Simulation summary

- A15 Mo3Sn (Pm-3n), ε_biax = -1.6% in the (110) plane: GGA-PBEsol near-Fermi-level density of states (DOS, window half-width ≈ 0.2 eV) 0.587 states/eV per atom, energy difference ΔE with respect to the unstrained lattice 10.76 meV atom⁻¹, average in-plane normal stress (+ tensile, − compressive) -6.740 GPa
- NiAuIn (Imma): GGA-PBEsol (remark: without LO-TO splitting) highest-frequency Γ mode without LO–TO splitting 254 cm^-1
- WVSe3Te (P3m1), constrained to the WMoSe3Te lattice: r²SCAN+rVV10 near-Fermi-level density of states (DOS, window half-width ≈ 0.4 eV) 0.237 states/eV per atom, spin polarization ratio near the Fermi energy -19.80 %, largest on-site spin moment 1.140 μB
- cubic ZnTe, sheared by +1.5% between the [001] and [110] axes: WC calculated energy gap 1.19 eV; vs experiment: unstrained ZnTe (F-43m): band gap 2.26 eV
- CaAu4Sb (F-43m): GGA-PBEsol ρ 12.96 g cm⁻³, mean nearest-neighbor separation 2.937 angstrom, lattice constant a 7.866 angstrom, ⟨d⟩ from the Ca site to its 16 NNs 3.297 angstrom
- ordered In0.2Al0.8Sb (I-4m2), ε_biax = -0.8% in the (001) plane: r²SCAN calculated minimum direct energy gap 1.390 eV
- CaMgTl2BrCl5 (P1): GGA-PBEsol arithmetic mean of the Voigt and Reuss shear moduli 10.58 GPa, polycrystalline Young's modulus (Hill) 28.48 GPa, highest phonon frequency at q = 0 for the cell used in the calculation 285.7 cm^-1, mixing energy relative to CaMgTl2Cl6 and CaMgTl2Br6 in the R-3 structure -2.651 meV atom⁻¹, polycrystalline Poisson's ratio ν (Hill average) 0.346, longitudinal acoustic velocity (polycrystalline average) 3.144 km s⁻¹
- h-MgO (P63/mmc), +1.5% biaxial strain in the (11-20) plane: TPSSh calculated minimum direct energy gap 4.239 eV, energy difference ΔE with respect to the unstrained lattice 2.925 meV atom⁻¹, average in-plane normal stress (+ tensile, − compressive) 2.854 GPa; vs experiment: unstrained MgO (Fm-3m): band gap 7.8 eV
- KTlS (P3m1): rSCAN CBM effective mass 0.30 m_0
- MnCo2FeN (P4/mmm): r²SCAN+rVV10 volume per atom 10.7 Å³ per atom
- NbAs (I41md), sheared by +1.8% between the [100] and [001] axes: N12 (remark: without LO-TO splitting) highest-frequency Γ mode without LO–TO splitting 286 cm^-1; vs experiment: NbAs (I41md): highest zone-centre phonon 268 cm⁻¹ (at room temperature, by Raman spectroscopy, on a single crystal)
- In6N3S2O (C2/m): HSE12s+SOC calculated energy gap 0.00 eV
- L12 Ni3Co (Pm-3m), +2.4% biaxial strain in the (001) plane: r²SCAN+rVV10 (remark: doubtful: the cells may be in different spin or electronic states, so their differences needn't come from the stated change) near-Fermi-level density of states (DOS, window half-width ≈ 0.2 eV) 1.097 states/eV per atom, average vF 2.838 10⁵ m/s, spin polarization ratio near the Fermi energy -75.51 %, largest on-site spin moment 2.051 μB, energy difference ΔE with respect to the unstrained lattice 1.913 meV atom⁻¹, average in-plane normal stress (+ tensile, − compressive) 2.171 GPa; vs experiment: unstrained Ni3Co (Fm-3m): ordered moment 1.9 μB (for Co, neutron diffraction)
- NaHS (I4/m), ε_biax = +1.2% in the (001) plane: r²SCAN energy difference ΔE with respect to the unstrained lattice 0.643 meV atom⁻¹, average in-plane normal stress (+ tensile, − compressive) 0.471 GPa
- Cs2AgI (R3m): revTPSS (remark: doubtful: it includes the strain energy of another functional's geometry) E_form -0.65 eV/atom
- ordered Ga0.5Al0.5BP2 (Pm), ε_biax = -1.6% in the (100) plane: GGA-PBEsol frequency of the lowest Γ-point optical mode (negative values denote imaginary frequencies) 67.31 cm^-1
- Al3BN2P2 (P-4m2), under an applied pressure of 4 GPa: optB88-vdW volume per atom 13.0 Å³ per atom
- In2Al5As5Sb2 (R3m): GGA-PBEsol CBM effective mass 0.06 m_0
- Hf3ZrN3 (R3m): optB86b-vdW near-Fermi-level density of states (DOS, window half-width ≈ 0.2 eV) 0.626 states/eV per atom
- CdGeN2 (I-42d), ε_biax = +1.6% in the (001) plane: DD-r²SCANH calculated energy gap 2.04 eV
- TiTa2W3N6 (P3m1): PBEsol+DMFT highest long-lived on-site d-electron moment in the paramagnetic (PM) phase 0.113 μB, largest instantaneous d-electron local moment 1.424 μB, quasi-particle mass in units of the bare band mass 1.042
- BaMgH2O2At2 (Cm): PET-MAD-S 1.6+D3(BJ) (machine-learned potential) (remark: doubtful: it relaxed to a cell whose proportions differ from the given one's by over 8%) compression modulus 21 GPa
- AlB3As4 (R3m), under an applied pressure of 10 GPa: r²SCAN+rVV10 volume per atom 14.6 Å³ per atom
- CdSiN2 (I-42d), ε_biax = +1.2% in the (001) plane: DFT-LDA frequency of the lowest Γ-point optical mode (negative values denote imaginary frequencies) 124.8 cm^-1, mean clamped-ion dielectric constant 5.760, directionally averaged long-wavelength refractive index 2.400, birefringence (ne − no) -0.075
- Y3CoAl3Si2 (P-62m): SG4 calculated energy gap 0.00 eV
- ordered KZnP0.5As0.5 (P-6m2): PET-OMat-S (machine-learned potential) E_form -0.46 eV/atom
- K2MgCdP2 (P-4m2): QSGW calculated minimum direct energy gap 2.006 eV
- Sn5Si2C (P3m1): GGA-PBEsol frequency of the lowest Γ-point optical mode (negative values denote imaginary frequencies) 30.42 cm^-1
- Zr2O (P-31m): r²SCAN near-Fermi-level density of states (DOS, window half-width ≈ 0.2 eV) 0.379 states/eV per atom
- BaSnN2 (P4/nmm), constrained to the BaTiN2 lattice: GGA-PBEsol (remark: without LO-TO splitting) highest-frequency Γ mode without LO–TO splitting 708 cm^-1
- ZnSiO3 (Amm2), constrained to the ZnGeO3 lattice: HSE mean nearest-neighbor separation 1.732 angstrom, ⟨d⟩ from the Si site to its 4 NNs 1.679 angstrom
- LaGe (Pnma): GGA-PBEsol volume per atom 25.9 Å³ per atom; vs experiment: LaGe (Cmcm): volume 26.46 Å³/atom (diffraction)